Simulation summary

BEEF-vdW gives Cu₂RhAl₃ [P4/mmm] a mean atomic volume of 13.6 Å3/atom.

PBEsol predicts that Sn₂Ge₂Si₃ [R3m] (+1.6% biaxial strain in the (0001) plane) has a mean atomic volume of 25.2 Å3/atom.

LDA predicts that Mo₂RhCo [P4/mmm] has a mean atomic volume of 13.1 Å3/atom.

PBEsol predicts that Ti2CoPd2Si4 [P-3m1] has a mean atomic volume of 15.2 Å3/atom.

r2SCAN gives MgKCl₃ [R3̄] a mean atomic volume of 26.6 Å3/atom.

r2SCAN gives SnSe2 [Pbcn] a mean atomic volume of 29.8 Å3/atom. In experiments on SnSe2 (P-3m1), the volume is 25.74 Å³/atom (diffraction).

Stillinger-Weber (force field) predicts that Cd₃STe₂ [Imm2] has a mean atomic volume of 30.7 Å3/atom.

r2SCAN predicts that MgScCuZn [P4/nmm] has a mean atomic volume of 17.1 Å3/atom.